formula & symmetry & system & method & result & experiment \\
\hline
C4MnSc3 & Immm & - & DFT-r2SCAN & calculated energy gap 0.00 eV & - \\
Al4As3CuTe2 & I-4m2 & - & DFT-r2SCAN & G-modulus 36 GPa; modulus of elasticity 92 GPa & - \\
Co2Fe4Se5Te & Pmm2 & - & DFT-r2SCAN & calculated energy gap 0.67 eV & - \\
Cu5Sn & F-43m & - & fully quasi-harmonic phonons in HSE06 (with r2SCAN's k-mesh correction) & full-QHA orientation-averaged linear expansion coefficient αL at 300 K with the HSE06 hybrid functional 32.6 ×10⁻⁶ K⁻¹ & - \\
(20-21) CInTiZr surface & P63mc & - & DFT-PBEsol & E_surf 1.97 J/m2 & - \\
(210) PtSbSe surface & P213 & - & DFT (LDA) & WF 4.91 eV & - \\
K2LiNaSi4 & P21/c & temperature: 300 & Boltzmann equation in PET-MAD, on a structure that the potential relaxed and DFT didn't & wave-like tunneling fraction of κL at 300 K from the Boltzmann transport equation with a machine learning potential 30.00 %; 4-phonon scattering normalised by total scattering for heat-transporting modes at 300 K (phonon Boltzmann equation, MLFF) 9.0 %; Λ at κ_cum/κL = 0.5 (MLP-based phonon BTE, 300 K) 10.1 nm; a-axis lattice thermal conductivity at 300 K (BTE, machine-learned potential) 0.66 W m-1 K-1; κ_lat along the b axis at 300 K from the phonon Boltzmann equation with a machine-learned potential 0.81 W m-1 K-1; MLIP-based BTE lattice thermal conductivity along c at 300 K 0.81 W m-1 K-1 & - \\
pyrite-type platinum diphosphide & - & without spin polarization & DFT-r2SCAN & formation energy -0.79 eV atom⁻¹ & - \\
RuSc2Tc & Fm-3m & - & DFT-r2SCAN & mean atomic volume 16.6 Å^3/atom & - \\
NbTeZr & P4/nmm & - & r2SCAN+D4 & density 7.29 g/cm^3; E_compound − E_competing phases 117 meV/atom; N(EF) 0.85 per eV per atom & - \\
CuO3Pt2 & Cccm & - & r2SCAN+rVV10 & formation energy -0.62 eV atom⁻¹ & - \\
B2LiSr & P4/mmm & - & r2SCAN+rVV10 & density 2.32 g/cm^3; E_compound − E_competing phases 63 meV/atom; cohesive energy per atom 4.29 eV atom⁻¹; N(EF) 0.36 per eV per atom & - \\
ordered In0.25Ga0.75 & Pm-3m & - & rev-vdW-DF2 & calculated energy gap 0.00 eV & - \\
Mn2O21Pb7Si6 & R32 & - & DFT-r2SCAN & calculated energy gap 2.29 eV & - \\
C2CdN4Zn & P-4m2 & - & DFT-HSE06 & calculated smallest valence-to-conduction band separation at the same k-point 3.63 eV & - \\
As4CdSi2Zn & I-42m & - & DFT-r2SCAN & density 4.88 g/cm^3; E_compound − E_competing phases 79 meV/atom; cohesive energy per atom 3.07 eV atom⁻¹ & - \\
(210) BiCs2RbTe3 surface & P213 & - & r2SCAN+rVV10 & E_surf 0.28 J/m2 & - \\
NaCa2Ni2V2O8(AsO4) & P21/c & temperature: 300 & r2SCAN+U & r2SCAN+U BTE 4ph share of heat-carrying phonon scattering at T = 300 K 17.4 %; mean free path at which the normalized cumulative κph reaches 0.5 at 300 K in r²SCAN+U BTE calculations 11.2 nm & - \\
Cu3NaO6Ti2 & C2/m & - & r2SCAN+U & mean atomic volume 11.9 Å^3/atom & - \\
Ga2LiNaTe4 & I-4 & - & Meep, on r2SCAN+rVV10 with the gap of HSE06 & extinction ratio of the wire grid at 248 nm 55.1 dB; 248 nm transmittance as a wire-grid polarizer 41 % & - \\
half-Heusler IrSnTa & - & - & TASK & calculated energy gap 1.41 eV & optical gap = 2.4 eV (diffuse reflectance) \\
CHfPTa & P-6m2 & - & DFT-PBEsol & G-modulus 155 GPa; modulus of elasticity 381 GPa & - \\
ordered Ba0.5Ca0.5Ag2 & P6/mmm & spin-orbit: if heavy & phonons alone in r2SCAN, at 300 K & electron-phonon resistivity ρe-ph at T = 300 K 13.79 μΩ-cm; conduction-electron mean free path at 300 K calculated with r2SCAN plus any correction for spin-orbit interaction 15.6 nm & - \\
Li2Ti3Pd2AuInAl2 & P3m1 & - & B3LYP & mean atomic volume 16.4 Å^3/atom & - \\
BaFe2O4 (barium monoferrite) & P63 & - & r2SCAN+U & formation energy -2.16 eV atom⁻¹ & - \\
Sr2HgWO6 & P21/c & - & SCAN & net spin moment 0.00 μB/atom & - \\
CaIrO3 & Pnma & double counting: following, bands: r2scan, kelvin: 600 & r2SCAN+DMFT at 600 K & resistivity change with the assumed scattering rate scaled by 0.1 56 % & - \\
SnO2 (tin(IV) oxide) & C2/m & temperature: 300 & Boltzmann equation in PET-MAD, on a structure that the potential relaxed and DFT didn't & wave-like tunneling fraction of κL at 300 K from the Boltzmann transport equation with a machine learning potential 1.00 %; 4-phonon scattering normalised by total scattering for heat-transporting modes at 300 K (phonon Boltzmann equation, MLFF) 5.0 %; Λ at κ_cum/κL = 0.5 (MLP-based phonon BTE, 300 K) 73.4 nm; a-axis lattice thermal conductivity at 300 K (BTE, machine-learned potential) 16.04 W m-1 K-1; κ_lat along the b axis at 300 K from the phonon Boltzmann equation with a machine-learned potential 41.51 W m-1 K-1; MLIP-based BTE lattice thermal conductivity along c at 300 K 17.71 W m-1 K-1 & SnO2 (rutile, P42/mnm): thermal conductivity = 55 W/(m K) (in the basal plane); SnO2 (tetragonal, P42/mnm): thermal conductivity = 51.4 W/(m K) (single crystal, along c, 298 K, laser flash) \\
FeP4 & C2221 & - & DFT-r2SCAN & G-modulus 131 GPa; modulus of elasticity 303 GPa & - \\
Ni5Zn3 & Cmmm & - & DFT-r2SCAN & formation energy -0.16 eV atom⁻¹ & - \\
NbSe8SrTiTl5 & Pc & - & r2SCAN+rVV10 & K0 21 GPa & - \\
ordered GeSe0.5S0.5 & P21/m & - & r2SCAN+D4 & formation energy -0.25 eV atom⁻¹ & - \\